First-principles data

formula; symmetry; theory; mean atomic volume [Å^3/atom]; experiment
SiGe; Pmma; GFN1-xTB (tight binding); 23.1; -
tetragonal CsO2; I4/mmm; r²SCAN; 23.0; volume = 24.55 Å³/atom (diffraction)